Simulation summary

| crystal | symmetry | theory | remark | result | expt. |
|---|---|---|---|---|---|
| AlCd2AgS4 | I-42m, no. 121 | HSE06 | - | lattice thermal conductivity κ_a at 300 K (Boltzmann transport, HSE06 hybrid functional) 2.87 W/mK; phononic thermal conductivity κ_ph parallel to the crystallographic b axis at 300 K from the BTE at the HSE06 level 2.87 W/mK; c-axis κ_l at T = 300 K obtained by solving the BTE at the HSE06 level 2.73 W/mK; MFP below which phonons contribute 50% of κ_lat at 300 K (HSE06, BTE) 111.5 nm; orientation-averaged phonon thermal conductivity at 300 K excluding phonon-isotope scattering (BTE with the HSE06 hybrid functional) 2.84 W/mK; four-phonon scattering rate normalized to the total rate for heat-carrying phonons at 300 K (BTE at the HSE06 level) 26.4 % | - |
| ZnBa2Sb2 | Ibam, no. 72 | HSE06 | - | lattice thermal conductivity κ_a at 300 K (Boltzmann transport, HSE06 hybrid functional) 1.35 W/mK; phononic thermal conductivity κ_ph parallel to the crystallographic b axis at 300 K from the BTE at the HSE06 level 1.12 W/mK; c-axis κ_l at T = 300 K obtained by solving the BTE at the HSE06 level 1.55 W/mK; MFP below which phonons contribute 50% of κ_lat at 300 K (HSE06, BTE) 20.2 nm; orientation-averaged phonon thermal conductivity at 300 K excluding phonon-isotope scattering (BTE with the HSE06 hybrid functional) 1.35 W/mK; four-phonon scattering rate normalized to the total rate for heat-carrying phonons at 300 K (BTE at the HSE06 level) 7.0 % | - |
| GaSr2N | Pnma, no. 62 | HSE06 | without scattering by electrons; metallic, and in good metals electrons carry most of the heat; the lattice part leaves out scattering by electrons, so may be too high | lattice thermal conductivity κ_a at 300 K (Boltzmann transport, HSE06 hybrid functional) 1.47 W/mK; phononic thermal conductivity κ_ph parallel to the crystallographic b axis at 300 K from the BTE at the HSE06 level 2.01 W/mK; c-axis κ_l at T = 300 K obtained by solving the BTE at the HSE06 level 1.49 W/mK; orientation-averaged phonon thermal conductivity at 300 K excluding phonon-isotope scattering (BTE with the HSE06 hybrid functional) 1.66 W/mK; lattice thermal conductivity (LTC) along the highest-LTC direction, HSE06-BTE, 300 K 2.01 W/mK | - |
| Ruddlesden-Popper Sr2TiO4 | I4/mmm | HSE06 | - | lattice thermal conductivity κ_a at 300 K (Boltzmann transport, HSE06 hybrid functional) 6.25 W/mK; phononic thermal conductivity κ_ph parallel to the crystallographic b axis at 300 K from the BTE at the HSE06 level 6.25 W/mK; c-axis κ_l at T = 300 K obtained by solving the BTE at the HSE06 level 4.67 W/mK; MFP below which phonons contribute 50% of κ_lat at 300 K (HSE06, BTE) 8.0 nm; orientation-averaged phonon thermal conductivity at 300 K excluding phonon-isotope scattering (BTE with the HSE06 hybrid functional) 5.74 W/mK; four-phonon scattering rate normalized to the total rate for heat-carrying phonons at 300 K (BTE at the HSE06 level) 11.6 % | Sr2TiO4 (I4/mmm): thermal conductivity 2.9 W/(m K) (film, 200 nm, along c, 295 K, time-domain thermoreflectance) |